Simulation summary

monoclinic Sr3Al2Ge4 (space group C2/m), thallium on the aluminum site, sublattice concentration 1/6
functional: r2SCAN
a: 12.79 Å
unit cell dimension b: 4.196 Å
lattice constant c: 8.997 Å
mean dopant–neighbour distance over the 4 closest atoms: 2.779 Å
relative variation of the volume per atom: 1.964 %

hexagonal NbSe2 (niobium(IV) selenide) (space group P-6m2), lanthanum on the niobium site (site 1 of 3), sublattice concentration 1/12
functional: rVV10
a: 3.579 Å
lattice constant c: 25.43 Å
mean dopant–neighbour distance over the 6 closest atoms: 2.948 Å
relative variation of the volume per atom: 3.852 %

HfN, (11-20) film, about 8 Å thick
functional: PBEsol
a: 5.461 Å
unit cell dimension b: 10.61 Å
average nearest-neighbor distance: 2.134 Å
thickness between the outermost atoms: 6.179 Å

In2S3 (space group R-3c)
functional: r2SCAN
a: 6.600 Å
lattice constant c: 17.74 Å
measured: a = 6.561, c = 17.57 Å (diffraction)

orthorhombic Ti2MoC2N (space group Imm2)
functional: r2SCAN
a: 3.048 Å
unit cell dimension b: 4.270 Å
lattice constant c: 9.211 Å
ρ: 6.363 g/cm^3
average nearest-neighbor distance: 2.126 Å
mean separation ⟨d⟩ between titanium and its 6 closest neighbors: 2.143 Å

Mg3CdSn2O8 (space group C2/m), Sb substituting for Sn, 1 in 4
functional: r2SCAN
a: 10.66 Å
unit cell dimension b: 6.318 Å
lattice constant c: 6.201 Å
mean dopant–neighbour distance over the 6 closest atoms: 2.101 Å
relative variation of the volume per atom: 1.267 %

rhombohedral PbBrI (space group R-3m), tellurium on the iodine site, sublattice concentration 1/8
functional: r²SCAN+rVV10
a: 4.452 Å
mean dopant–neighbour distance over the 3 closest atoms: 3.087 Å
relative variation of the volume per atom: -1.165 %

orthorhombic Hf2Zn3In (space group Fmmm)
functional: r2SCAN
a: 6.321 Å
unit cell dimension b: 8.830 Å
lattice constant c: 15.29 Å

CsCuZrSe3 (space group Cmcm), S substituting for Se (6-fold site), 1 in 18
functional: r2SCAN
a: 3.920 Å
unit cell dimension b: 16.08 Å
lattice constant c: 10.26 Å
mean separation between the doped site and its nearest neighbour (NN): 2.271 Å
relative variation of the volume per atom: -0.448 %

orthorhombic Rb2PdF3Cl (space group Amm2)
functional: HSE06
a: 3.867 Å
unit cell dimension b: 10.01 Å
lattice constant c: 8.509 Å
ρ: 3.727 g/cm^3
average nearest-neighbor distance: 2.280 Å
minimum interatomic distance: 1.965 Å

K2AlF6 (space group P-3m1)
functional: r2SCAN
a: 5.590 Å
lattice constant c: 4.554 Å
ρ: 2.953 g/cm^3
average nearest-neighbor distance: 2.018 Å
minimum interatomic distance: 1.799 Å

Hf4Ti3C2N5 (space group R3m), P substituting for N (site 2 of 5), 6.67% P
functional: r2SCAN
a: 3.180 Å
lattice constant c: 54.03 Å
mean dopant–neighbour distance over the 6 closest atoms: 2.439 Å
relative variation of the volume per atom: 2.582 %

Au4Ag3Al (space group P4/mmm)
functional: r2SCAN
a: 2.988 Å
lattice constant c: 15.29 Å

chalcopyrite CuInSe2 (space group I-42d), Au substituting for Cu, 1 in 8
functional: r2SCAN
a: 5.835 Å
lattice constant c: 11.72 Å
mean dopant–neighbour distance over the 4 closest atoms: 2.595 Å
relative variation of the volume per atom: 1.489 %

orthorhombic Cu2CdSiS2Te2 (space group Fmm2), antimony on the tellurium site, sublattice concentration 1/8
functional: r2SCAN
a: 8.087 Å
unit cell dimension b: 8.293 Å
lattice constant c: 11.12 Å
mean dopant–neighbour distance over the 4 closest atoms: 2.573 Å
relative variation of the volume per atom: 0.036 %

α-molybdenum(IV) telluride
functional: r²SCAN+rVV10
a: 3.542 Å
lattice constant c: 14.18 Å
measured: a = 3.519, c = 13.964 Å (2H, slightly Te-deficient, MoTe2-x with x 0.01 to 0.1)

Heusler Co2MnGa (space group Fm-3m), rhenium on the gallium site, with 12.5% rhenium
functional: PBEsol
a: 5.661 Å
mean dopant–neighbour distance over the 8 closest atoms: 2.419 Å
relative variation of the volume per atom: 1.294 %

Heusler TiPd2Sn (space group Fm-3m), Ag substituting for Pd, 1 in 16
functional: r2SCAN
a: 6.432 Å
mean dopant–neighbour distance over the 8 closest atoms: 2.841 Å
relative variation of the volume per atom: 0.632 %

monoclinic ordered Cs0.2Rb0.8F (space group C2/m)
functional: HSE06
a: 13.53 Å
unit cell dimension b: 4.075 Å
lattice constant c: 9.999 Å

Si3C4 (space group Imm2), N substituting for C (site 6 of 8), 6.25% N
functional: r2SCAN
a: 2.914 Å
unit cell dimension b: 2.976 Å
lattice constant c: 31.36 Å
mean dopant–neighbour distance over the 4 closest atoms: 1.857 Å
relative variation of the volume per atom: -0.922 %

Tl3In2I5 (space group C2/m), Pb substituting for In, 1 in 6
functional: r2SCAN
a: 16.44 Å
unit cell dimension b: 4.945 Å
lattice constant c: 12.17 Å
mean dopant–neighbour distance over the 6 closest atoms: 3.300 Å
relative variation of the volume per atom: -0.803 %

Ta2Co (space group I4/mcm)
functional: r2SCAN
a: 6.080 Å
lattice constant c: 4.965 Å
ρ: 15.23 g/cm^3
average nearest-neighbor distance: 2.559 Å
mean separation ⟨d⟩ between tantalum and its 15 closest neighbors: 2.970 Å
measured: a = 6.116, c = 4.969 Å (diffraction)

hexagonal PbZnSe2 (space group P63mc), gallium on the lead site, sublattice concentration 1/8
functional: r²SCAN+rVV10
a: 4.021 Å
lattice constant c: 15.23 Å
mean dopant–neighbour distance over the 3 closest atoms: 2.483 Å
relative variation of the volume per atom: -1.095 %

Ta5Nb4Ru (space group P4/mmm)
functional: r2SCAN
a: 3.252 Å
lattice constant c: 16.54 Å
ρ: 13.07 g/cm^3
average nearest-neighbor distance: 2.821 Å
minimum interatomic distance: 2.783 Å